GaCoMn2 [F-43m, cubic], (111) biaxial strain, ε = +0.8% / PBEsol (remark: doubtful; without LO-TO splitting) / top optical phonon: 289 cm-1
SrCuTeF [P4/nmm] / r2SCAN / density: 5.962 g/cm³ / mean distance to the nearest neighbour: 2.585 Å / lattice constant a: 4.246 Å / lattice constant c: 9.201 Å / mean distance from the Te site to its 4 nearest neighbours: 2.658 Å; vs experiment: a = 4.247, c = 9.2 Å (diffraction cell quoted from ICSD entry 183708)
Zr3CN2 [Cm, monoclinic] / BLYP / density of states within about 0.2 eV of the Fermi level: 0.574 states/eV per atom
Pt2Ta [Cmcm, orthorhombic] / r2SCAN / longest distance from Pt to its first shell of neighbours: 3.192 Å